{"compound": "LiVFeSi", "space_group": "F-43m", "method": "HSE06", "theoretical smallest valence-to-conduction band separation at the same k-point [eV]": 1.76}
{"compound": "Y4Pt7Ga6", "space_group": "Im-3m", "method": "r²SCAN", "formation energy from the elements [eV per atom]": -1.1}
{"compound": "CrOsO4", "space_group": "Pnc2", "method": "r²SCAN", "net magnetization [Bohr magnetons per atom]": 0.0}
{"compound": "CeMoIr4Si2", "space_group": "Immm", "method": "r²SCAN", "theoretical bandgap [eV]": 0.0}
{"compound": "Ho6WO12", "space_group": "R-3", "method": "PBE", "volume [Å³ per atom]": 14, "measured": "volume 13.48 Å³/atom (diffraction)"}
{"compound": "Rh2CoGe", "space_group": "I4/mmm", "method": "PBEsol", "max. atomic moment [Bohr magnetons]": 1.65, "saturation magnetic polarisation Js [T]": 0.49, "magnitude of the spin polarization at the Fermi level [%]": 49, "energy gain of the FM state over the most stable alternative spin configuration [meV per magnetic atom]": 74}
{"compound": "Ca2Rh2As", "space_group": "Fdd2", "method": "r²SCAN", "net magnetization [Bohr magnetons per atom]": 0.0}
{"compound": "GePH2", "space_group": "C2", "method": "r²SCAN", "crystallographic density Dx [g/cc]": 2.35, "energy above the lowest-energy combination of other phases [meV/atom]": 79, "cohesive energy per atom [eV per atom]": 2.93}
{"compound": "SbOF3", "space_group": "P-1", "method": "r²SCAN+D4", "theoretical bandgap [eV]": 3.7}
{"compound": "LuTeF7", "space_group": "P-1", "method": "r²SCAN+D4", "formation energy from the elements [eV per atom]": -3.1}
{"compound": "ThUCP", "space_group": "P4/nmm", "method": "r²SCAN", "max. atomic moment [Bohr magnetons]": 1.77, "saturation magnetic polarisation Js [T]": 0.00, "magnitude of the spin polarization at the Fermi level [%]": 0.0, "energy gain of the FM state over the most stable alternative spin configuration [meV per magnetic atom]": -7}
{"compound": "LiBF4", "space_group": "Cc", "method": "r²SCAN", "crystallographic density Dx [g/cc]": 1.74, "energy above the lowest-energy combination of other phases [meV/atom]": 14, "cohesive energy per atom [eV per atom]": 5.04, "measured": "LiBF4 (P3121): density 1.967 g/cm³"}
{"compound": "Cu2CoSn", "space_group": "Fm-3m", "method": "PBEsol", "formation energy from the elements [eV per atom]": 0.2}
{"compound": "Ho5Ni3Be", "space_group": "Imm2", "method": "r²SCAN", "crystallographic density Dx [g/cc]": 8.93, "energy above the lowest-energy combination of other phases [meV/atom]": 51, "DOS at EF [per eV per atom]": 0.72}
{"compound": "Y2ScO3Cl3", "space_group": "Cmme", "method": "HSE06", "theoretical smallest valence-to-conduction band separation at the same k-point [eV]": 5.68}
{"compound": "Pd3PbBiS2", "space_group": "R-3m", "method": "r²SCAN", "net magnetization [Bohr magnetons per atom]": 0.0}
{"compound": "CsPbF3", "space_group": "P2_13", "method": "r²SCAN", "net magnetization [Bohr magnetons per atom]": 0.0}
{"compound": "NbSiCl8", "space_group": "P-1", "method": "r²SCAN+rVV10", "volume [Å³ per atom]": 26}
{"compound": "MnPd2F6", "space_group": "Aea2", "method": "r²SCAN+U, by a search for non-collinear orders", "net magnetic moment (non-collinear calculation) [μB per formula unit]": 0.00}
{"compound": "CaGeF6", "space_group": "Pna2_1", "method": "r²SCAN", "crystallographic density Dx [g/cc]": 3.36, "cohesive energy per atom [eV per atom]": 4.69}
{"compound": "RaF2", "space_group": "P4/nmm", "method": "r²SCAN", "formation energy from the elements [eV per atom]": -4.0}
{"compound": "ScPt2Ge", "space_group": "Pnma", "method": "r²SCAN", "net magnetization [Bohr magnetons per atom]": 0.0}
{"compound": "alpha-AgF2", "space_group": "Pbca", "method": "rev-vdW-DF2", "net magnetization [Bohr magnetons per atom]": 0.0}
{"compound": "Sb2O3", "space_group": "P2_1/m", "method": "r²SCAN+rVV10", "G [GPa]": 16.5, "E [GPa]": 40.4}
{"compound": "orthorhombic I", "space_group": "Cmce", "method": "r²SCAN+D3", "net magnetization [Bohr magnetons per atom]": 0.0}
{"compound": "BaSb2O4", "space_group": "P2_1", "method": "r²SCAN", "net magnetization [Bohr magnetons per atom]": 0.0}
{"compound": "CsLa2I5", "space_group": "I4/mcm", "system": "compare: mixture", "method": "PBEsol", "volume V from the PBE functional revised for solids (PBEsol) [Å³ per atom]": 38.42, "PBEsol formation enthalpy ΔHf at 0 K [eV per atom]": -1.435}
{"compound": "Na3Cr4F12", "space_group": "R-3", "method": "r²SCAN+U+rVV10", "crystallographic density Dx [g/cc]": 3.43, "energy above the lowest-energy combination of other phases [meV/atom]": 54}
{"compound": "La2Ni2O5", "space_group": "I4/mmm", "method": "r²SCAN", "crystallographic density Dx [g/cc]": 7.19, "energy above the lowest-energy combination of other phases [meV/atom]": 179, "cohesive energy per atom [eV per atom]": 5.87, "DOS at EF [per eV per atom]": 0.20}
{"compound": "Ba2NbMoO6", "space_group": "P4_2/mmc", "method": "r²SCAN+U", "largest altermagnetic band splitting [eV]": 0.61, "average AM spin splitting [eV]": 0.066, "energy of the lowest non-altermagnetic order relative to the lowest altermagnetic order [meV per magnetic atom]": 20.8}
{"compound": "pyrite-type CuS2", "method": "r²SCAN", "crystallographic density Dx [g/cc]": 4.38, "energy above the lowest-energy combination of other phases [meV/atom]": 5, "cohesive energy per atom [eV per atom]": 3.45, "DOS at EF [per eV per atom]": 0.48, "measured": "density 4.24 g/cm³ (pyrite type)"}
{"compound": "YFe2P2", "space_group": "I4/mmm", "method": "r²SCAN", "net magnetization [Bohr magnetons per atom]": 0.0}